Calculated properties

According to r2SCAN, Sc3Mg2NiPb3 (P6_3/mcm, #193) has a mass per unit volume of 7.17 g/cm^3, a signed distance to the hull of all other phases (positive above) of 61 meV per atom, a cohesive energy of 3.54 eV atom⁻¹ and a total density of states (TDOS) at E_F of 0.45 per eV per atom.

According to r2SCAN, Co6H (R-3) has a highest magnetic moment on any atom of 1.79 Bohr magnetons, a magnetic polarization J of 1.85 T, an abs(P(E_F)) of 60 % and an E(lowest non-FM order) − E(FM) of 132 meV per magnetic atom.

When MnCuSb (F-43m) is measured, the ordered moment is 3.95 μB (cubic half-Heusler, for Mn). At the r2SCAN level, MnCuSb (F-43m) shows a highest magnetic moment on any atom of 4.19 Bohr magnetons, a magnetic polarization J of 0.00 T, an abs(P(E_F)) of 0.0 % and an E(lowest non-FM order) − E(FM) of -46 meV per magnetic atom.

According to r²SCAN+U, InVO4 (Cmcm) has a calculated band gap E_g of 3.62 eV.

At the r²SCAN+U level, Cs2CrF4 (C2/m) shows a calculated min. direct gap of 3.32 eV.

At the r²SCAN+rVV10 level, CsThBr3ClF (Pnma, #62) shows an enthalpy of formation of -2.53 eV atom⁻¹.

At the PBE level, PbPd3O4 (Pm-3n, #223) shows a mass per unit volume of 9.34 g/cm^3, a signed distance to the hull of all other phases (positive above) of 41 meV per atom, a cohesive energy of 3.90 eV atom⁻¹ and a total density of states (TDOS) at E_F of 0.30 per eV per atom.

According to r2SCAN, SrSnN2 (R-3m, #166) has a signed distance to the hull of all other phases (positive above) of 81 meV per atom.

According to r2SCAN, HfCrSi (Pnma, #62) (NM calculation) has a mass per unit volume of 9.56 g/cm^3, a cohesive energy of 5.37 eV atom⁻¹ and a total density of states (TDOS) at E_F of 0.46 per eV per atom.

According to r²SCAN+rVV10, BaCd2Sb2 (P-3m1, #164) has a mass per unit volume of 6.26 g/cm^3, a signed distance to the hull of all other phases (positive above) of -58 meV per atom and a cohesive energy of 2.78 eV atom⁻¹.

According to HSE06, BiB2O3F3 (P1, #1) has an enthalpy of formation of -2.46 eV atom⁻¹.

According to PBEsol, NaRhSe2 (P-3m1) has an enthalpy of formation of -0.71 eV atom⁻¹.

According to PBEsol, at 300 K with vibrations, CoNiBe2 (Fm-3m) has a V(300 K) from PBEsol including phonons of 8.60 Å³ per atom.

According to r2SCAN, FeNb2Se4 (Cm, #8) has a mass per unit volume of 6.47 g/cm^3, a cohesive energy of 4.69 eV atom⁻¹ and a total density of states (TDOS) at E_F of 0.26 per eV per atom.

According to r2SCAN, LaTa2Si2C (P4/mmm) has a V/N of 17.6 Å³ per atom.

According to r2SCAN, Mg4Mn2GeO8 (I4/mmm, #139) has a calculated min. direct gap of 1.83 eV.

At the r2SCAN level, NaRuB2O6 (P2_1, #4) shows a calculated band gap E_g of 1.03 eV.

According to r2SCAN, CaNi2Al5 (Immm) has a calculated band gap E_g of 0.00 eV.

According to r2SCAN, Ta2FePtSn2 (R3m, #160) has a V/N of 18.8 Å³ per atom.

At the r2SCAN level, ScTcH8 (I-4, #82) (NM calculation) shows an enthalpy of formation of -0.20 eV atom⁻¹.

At the r2SCAN level, Hf3PtC (P4/mmm, #123) shows a V/N of 16.8 Å³ per atom.

At the PBEsol+DMFT at 600 K, paramagnetic level, Sr3Fe2SiO8 (Pmc21) (double counting: following, kelvin: 600) shows a DMFT bandgap E_g in the PM phase of 2.5 eV, a maximum persistent local magnetic moment along one axis in the paramagnetic state (DMFT) of 4.6 Bohr magnetons and a largest unscreened (instantaneous) local moment along one axis within DMFT of 4.67 Bohr magnetons.

According to r2SCAN, Li4PtCdGe2 (R3m) has an enthalpy of formation of -0.48 eV atom⁻¹.

At the r²SCAN+U level, Ba2Bi2NiO6 (Ccc2, #37) shows an enthalpy of formation of -1.91 eV atom⁻¹.